Calculated properties

Calculations on Sc3Au2 (P4/mbm, No. 127) with r2SCAN yield a bulk modulus K of 99 GPa.
With r2SCAN, we obtain for CaLa2TiO6 (P21/c, No. 14) a bulk modulus K of 150 GPa.
With r2SCAN, we obtain for double perovskite Sr2CdTeO6 a bulk modulus K of 129 GPa.
Calculations on C14H12O5S (P-1, No. 2) with r²SCAN+rVV10 yield a bulk modulus K of 11 GPa.
Calculations on infinite-layer SrCuO2 (P4/mmm) with r2SCAN yield a bulk modulus K of 125 GPa.
Calculations on Ca2GaAlO5 (Ima2) with r2SCAN yield a bulk modulus K of 150 GPa.
Calculations on ScMgIr4Ga2 (P4/mmm, No. 123) with r2SCAN yield a bulk modulus K of 211 GPa.
In the lab, CeRu4Sb12 (Im-3) shows a bulk modulus of 96.6 GPa (filled skutterudite, single crystal, 4.2 K, ultrasonic phase comparison). With r2SCAN, we obtain for CeRu4Sb12 (Im-3, No. 204) a bulk modulus K of 103 GPa.
With r2SCAN, we obtain for ZnInF3 (Pm-3m, No. 221) a bulk modulus K of 86 GPa.
With r2SCAN, we obtain for HfIr2Al3 (Pmc21, No. 26) a bulk modulus K of 180 GPa.
With r2SCAN, we obtain for MoGaGe (P3212, No. 153) a bulk modulus K of 175 GPa.
Calculations on Mg2V2O7 (C2/c) with r2SCAN yield a bulk modulus K of 59 GPa.
Calculations on K2Na2Nd4Nb2O13 (C2/c, No. 15) with r2SCAN yield a bulk modulus K of 89 GPa.
Calculations on BaSnSi2O6 (Cmcm) with r2SCAN yield a bulk modulus K of 79 GPa.
Calculations on CaCuAs2O7 (P21/c, No. 14) with r2SCAN yield a bulk modulus K of 82 GPa.
With r²SCAN+rVV10, we obtain for stannite Ag2ZnSnTe4 a bulk modulus K of 46 GPa.
With r²SCAN+U, we obtain for VSbO2 (C2/m, No. 12) a bulk modulus K of 141 GPa.
Calculations on spinel Y2CdS4 with r²SCAN+rVV10 yield a bulk modulus K of 70 GPa.
Calculations on YNi4Sn (Cmmm) with r2SCAN yield a bulk modulus K of 147 GPa.
With r2SCAN, we obtain for Zr8C4O3 (C2/m, No. 12) a bulk modulus K of 201 GPa.
With r2SCAN, we obtain for La5AgZn4 (P4/mmm, No. 123) a bulk modulus K of 50 GPa.
Calculations on In6WO12 (R-3, No. 148) with r2SCAN yield a bulk modulus K of 174 GPa.
With r2SCAN, we obtain for Mg2Ag2Sn (P4/mbm, No. 127) a bulk modulus K of 64 GPa.
With r2SCAN, we obtain for Ca4Al6CrO16 (I-4) a bulk modulus K of 79 GPa.